First-principles data

HSE12s predicts that Co2AlSi2 (P-3m1) (+0.75% biaxial strain in the (10-10) plane) has a wavenumber of the lowest-lying optical phonon at the Brillouin zone centre (negative if imaginary) of 232.1 cm-1. WC gives Zr5Ga (P4/mmm, No. 123) a density of states within about 0.2 eV of the Fermi energy of 1.202 states/eV per atom. PBEsol gives AlGeO3 (P-31m, No. 162) a Debye characteristic temperature from elastic data of 601.3 K. HSE06 predicts that HfLiZn (P-6m2, No. 187) (on the lattice of HfCuZn) has a calculated band gap of 0.0 eV. LDA predicts that Sn5GeSi3C (Cm) has a mean atomic volume of 24 A^3/atom. r2SCAN gives NbIrCu4 (F-43m, No. 216) (remark: doubtful) an electron-phonon coupling parameter of 0.095 and an electronic mean free path at T = 300 K of 17.44 nm. r2SCAN predicts that Ta3In (P4/mmm, No. 123) has a density of states within about 0.2 eV of the Fermi energy of 0.528 states/eV per atom, a mean carrier speed at the Fermi energy of 4.020 10⁵ m/s, an isotropically averaged Drude plasma energy of 3.915 eV, an unscreened plasma frequency along c of 3.110 eV, a ⟨ρλ⟩ (orientational average) of 16.53 10⁻¹⁶ Ω m² and a ρλ figure of merit for basal-plane transport of 14.07 10⁻¹⁶ Ω m². HSE06+BSE gives LaCoH6 (R-3m, No. 166) (remark: doubtful) a binding energy of the lowest zero-momentum exciton of 0.643 eV and a refractive index n at 589 nm with electron-hole interaction of 2.718. HSE06+D3(BJ) gives HfZrS3Te (Cm, No. 8) (-0.75% biaxial strain in the (100) plane) a strain energy per atom of 1.284 meV per atom and an average in-plane normal stress (+ tensile, − compressive) of -1.162 GPa. r2SCAN gives Y2CrN (R-3m, No. 166) (+3% biaxial strain in the (0001) plane) a magnetization M of 0.8 μB/atom. PBEsol gives NaIn2GaBr4 (P2/m, No. 10) a mean atomic volume of 31 A^3/atom. HSE06 gives CoNiAs (P4/nmm, No. 129) a mean atomic volume of 12 A^3/atom. PBEsol gives Pd2Cu3In (P-62m) a mean atomic volume of 14 A^3/atom. SCAN+rVV10 predicts that BaYPt2 (Amm2, No. 38) (remark: doubtful: it includes the strain energy of another functional's geometry) has a ΔHf of -1.0 eV atom⁻¹. PBEsol gives monoclinic BaBiO3 (C2/m, No. 12) (+2% biaxial strain in the (001) plane) (remark: doubtful: the gap is so narrow that the bands may be crossed or inverted) a calculated Eg (direct) of 0.954 eV. PET-MAD-S 1.6 (machine-learned potential) predicts that Ba2IrO4 (I4/mmm, No. 139) (-0.5% biaxial strain in the (110) plane) has a wavenumber of the lowest-lying optical phonon at the Brillouin zone centre (negative if imaginary) of 98.34 cm-1. PBEsol predicts that MoNbV4 (F-43m, No. 216) has an electron-phonon resistivity at 300 K of 18 micro-ohm cm. PET-MAD-S 1.6 (machine-learned potential) predicts that YZrSb (P4/nmm, No. 129) has a mean atomic volume of 26 A^3/atom. HSE06 predicts that Ga3P2As (I-4m2, No. 119) (-2% biaxial strain in the (001) plane) has a calculated Eg (direct) of 2.315 eV, a strain energy per atom of 8.147 meV per atom and an average in-plane normal stress (+ tensile, − compressive) of -3.154 GPa. LDA gives InCuS2 (P3m1, No. 156) (on the lattice of YCuS2) a calculated Eg (direct) of 0.210 eV. Experimentally, unstrained InCuS2 (chalcopyrite, I-42d) has a band gap of 1.55 eV. WC predicts that TiAgCu4 (F-43m) has a ΔHf of -0.1 eV atom⁻¹. r2SCAN gives AlAsSiO (P4/nmm, No. 129) a calculated band gap of 0.0 eV. PET-OMat-S+D3(BJ) (machine-learned potential) predicts that orthorhombic SiS2 (-1% uniaxial strain along [100]) has a mean atomic volume of 24 A^3/atom. Experimentally, unstrained SiS2 (Ibam) has a volume of 24.96 Å³/atom (diffraction). HSEsol gives Ta4ZnAlN2 (P-6m2, No. 187) (on the lattice of V4ZnAlN2) a calculated band gap of 0.0 eV.